DFT results

compound, symmetry, functional, volume [Å³/atom], experiment
Au2Sn, No. 139, DFT (r2SCAN), 20.1, -
NaCdAs, F-43m, DFT (LDA), 22.0, NaCdAs (Pnma): volume 22.71 Å³/atom (diffraction)
La3PAs2, No. 71, DFT (r2SCAN), 29.1, -
FrZnI3, No. 36, PET-MAD-S 1.6+D3(BJ) (machine-learned potential), 42.1, -
ZrSe, No. 194, DFT (r2SCAN), 20.0, -
Ba2Cd, No. 139, DFT-PBEsol, 43.8, volume 46.23 Å³/atom (diffraction)
Sr2PbSnO6, No. 14, DFT-PBEsol, 14.0, -
AgAlS2, No. 166, DFT-PBEsol, 19.3, AgAlS2 (P3m1): volume 18.14 Å³/atom (diffraction)
Ru6Pt4CuNiAl4, No. 139, PET-OMat-S (machine-learned potential), 13.9, -
Fe3Pt5Co2, No. 10, BEEF-vdW, 14.0, -
PdRh2PtAg2, No. 12, DFT-PBEsol, 14.9, -
Rb2Na2Cu2SbP, No. 6, DFT (r2SCAN), 26.6, -
Pu2SbP, No. 123, DFT-PBEsol, 25.7, -
ZrTi2SiO8, No. 65, rigid-ion Morse (force field), 10.5, -
Sr2ScAgTe4, No. 10, optB88-vdW, 31.9, -
LuScC3N6, No. 146, HSE12s, 14.4, -
BaO, No. 194, DFT (r2SCAN), 24.9, -
FeCo3, No. 164, DFT-PBEsol, 10.2, -
LaCrCl2F4, No. 139, r2SCAN+rVV10, 22.7, -
HfNb2MoB4, No. 12, DFT (r2SCAN), 12.3, -
LaNbO4, No. 36, r2SCAN+D3(BJ), 13.5, LaNbO4 (C2/c): volume 13.85 Å³/atom (diffraction)
Cu2ZnHg3B2Se8, C2, MACE-MPA-0 (machine-learned potential), 22.6, -
ScCr6Ge6, P6/mmm, SevenNet-l3i5 (machine-learned potential), 14.2, -
Zn6S2SeTe3, Cm, DFT-PBEsol, 23.9, -
cubic ReO3, -, DFT (r2SCAN), 13.3, volume 13.02 Å³/atom (diffraction)
CoIrGe2, No. 4, SevenNet-0 (machine-learned potential), 14.3, -
Ga5P3As2, No. 8, DFT-PBEsol, 21.1, -
Ta3VW4, P4/mmm, DFT (r2SCAN), 16.2, -
MgYCu2, No. 225, DFT-PBEsol, 17.6, -
GaSiP, No. 8, hybrid DFT (HSE06), 20.3, -
PtCu6, No. 2, DFT-PBEsol, 12.0, -
Sr6Hg4Sn3Ge, No. 5, DFT-PBEsol, 31.0, -